Calculated properties

Calculations on W2Al (P42/mnm) with r2SCAN meta-GGA yield a calculated density of 14.41 g/cm3, a ΔE vs. competing phases of 50 meV per atom, an atomization energy per atom of 6.56 eV/atom and a total density of states (TDOS) at EF of 0.46 per eV per atom. Calculations on the rhombohedral Mg3WO6(01-12) surface (#148) with r2SCAN meta-GGA yield an ionisation energy of 6.2 eV. Calculations on Zr3TaN2 (P21/m) with r2SCAN meta-GGA yield a formation enthalpy of -1.3 eV/atom. Calculations on monoclinic Li3CaAg2 (#12) with r2SCAN meta-GGA yield a calculated density of 3.78 g/cm3, a ΔE vs. competing phases of 13 meV per atom, an atomization energy per atom of 2.26 eV/atom and a total density of states (TDOS) at EF of 0.40 per eV per atom. Calculations on hexagonal La5Ru19Sb12 (#189) with r2SCAN meta-GGA yield a formation enthalpy of -0.3 eV/atom. With r2SCAN meta-GGA, we obtain for tetragonal Be15InSi16As32 (#82) a shear modulus G of 53 GPa and a Young's modulus of 132 GPa. With r2SCAN+rVV10, we obtain for hexagonal Sc6As2S (#189) (remark: the magnetic order is undecided) a maximum local magnetic moment of 0.15 μB, a saturation magnetisation μ_0M_s of 0.10 T, an absolute DOS spin polarization at EF of 38 % and a magnetic energy difference ΔE = E_other − EFM (lowest-energy other order) of 0.0 meV per magnetic atom. With r2SCAN meta-GGA, we obtain for monoclinic CuP2 (#14) (NSP calculation) a mean atomic volume of 16 A^3/atom. In the lab, CuP2 (P21/c) shows a volume of 16.14 Å³/atom (diffraction). Calculations on tetragonal HgZnGeS4 (#82) (elements: metals) with r2SCAN meta-GGA yield a lowest antisite pair formation energy of 0.21 eV. Calculations on Ca5In2Sb6 (Pbam) with HSE06+D3 yield a theoretical minimum direct band gap of 0.58 eV, a theoretical electronic band gap Eg with SOC included of 0.47 eV, a calculated density of 5.18 g/cm3 and a ΔE vs. competing phases of -17 meV per atom. Experiment gives Ca5In2Sb6 (Pbam) a band gap of 0.64 eV (orthorhombic), an optical gap of 0.64 eV (Ca5Ga2As6 type, optical absorption) and a density of 4.9 g/cm³ (orthorhombic, calculated density). With r2SCAN meta-GGA, we obtain for the (20-1) surface of Cs2Mo3O10 (C2/c) an E_surf of 0.2 J m⁻². Calculations on Ba7B4S13 (C2/c) with the study of doping limits (r2SCAN+rVV10, against HSE06's band edges) yield an E_CBM − E_pin for n-type doping of 0.36 eV, a p-type Fermi-level pinning energy above the valence-band maximum of 0.10 eV and a larger of the n-type and p-type doping limits of 0.36 eV.